Task: estimate the GGA-PBEsol result for zinc-blende SiGe in F-43m (+1.6% biaxial strain in the (001) plane).
Answer: V/N 21.7 Å³ per atom

Task: estimate the GGA-PBEsol result for an isolated sheet of Hg3AsSe4I (under an in-plane biaxial strain of +1%).
Answer: calculated min. direct gap 1.813 eV

Experiment gives LaRh3B (Pm-3m) a volume of 15.42 Å³/atom (diffraction).
Task: estimate the r2SCAN meta-GGA result for LaRh3B in Pm-3m.
Answer: V/N 15.4 Å³ per atom

Task: estimate the GGA-PBE result for Nb2WMoO8 in No. 12 (+2.4% biaxial (100) strain at constant perpendicular cell length).
Answer: avg. NN distance r_NN 2.041 Å, shortest Mo–neighbor distance in the first coordination shell 2.052 Å and d_max from Mo to its first coordination shell 2.112 Å

Q: What does DFT-LDA give for Pt2PdNiSi4 in Pm (-0.5% biaxial strain in the (010) plane)?
A: The calculated VBM–CBM gap is 0.00 eV.

In the lab, AlGa2N3 (alloy, P63mc) shows a band gap of 4.09 eV (film, photoluminescence peak).
Task: estimate the GW (G₀W₀@PBE) result for AlGa2N3 in P-3m1.
Answer: calculated min. direct gap 3.472 eV

Task: estimate the PBE+U result for LiNiZrO4 in No. 26.
Answer: total magnetic moment per atom 0.00 μB per atom

Q: What does rev-vdW-DF2 give for CoSnO3 in R-3 (remark: not the ground state)?
A: The total magnetic moment per atom is 0.00 μB per atom.

Q: What does r²SCAN+rVV10 give for Ru2Ge in No. 194 (4.5 GPa)?
A: The electronic DOS in a window of about ±0.2 eV centered on the Fermi energy is 0.922 states/eV per atom, the electron spin polarization in an energy window around E_F is -50.47 % and the maximum spin magnetic moment on a single atom is 1.155 μB.

Task: estimate the DFT-LDA result for Ge2InGaTe5 in P3m1.
Answer: V/N 26.9 Å³ per atom

Q: What does GGA-PBE give for SnBiSbS4 in No. 119 (1 GPa)?
A: The ΔV/V_0 is -1.881 %.

Q: What does CHGNet 0.3.0 (machine-learned potential) give for AgTaO3 in No. 221 (-3% biaxial (001) strain at constant perpendicular cell length) (remark: without LO-TO splitting)?
A: The ω_max(Γ) is 671 cm-1.